Computed values

When Zn2BeWN4 [Pmn21] is calculated with r²SCAN, the electron effective mass is 2.10 m₀.

We ran r2SCAN+rVV10 on monoclinic K2Ce2PuSe6 [C2/m] and found that its potassium 3p occupation number per atom is 6.0, its mean energy of the filled potassium 3p states measured from the Fermi level is -13.86 eV, its cerium 5d occupation number per atom is 1.9, its cerium 4f occupation number per atom is 1.1, its mean energy of the filled cerium 4f states measured from the Fermi level is -0.55 eV and its plutonium 6d occupation number per atom is 2.1.

When triclinic Na4Cu(P3O9)2·4H2O [P-1] is calculated with r2SCAN+U, the average volume per atom is 10.8 Å³ per atom. Measurements on it find a volume of 11.08 Å³/atom (diffraction).

We ran r²SCAN on trigonal LiScSnF6 [P312] and found that its electron effective mass is 1.30 m₀.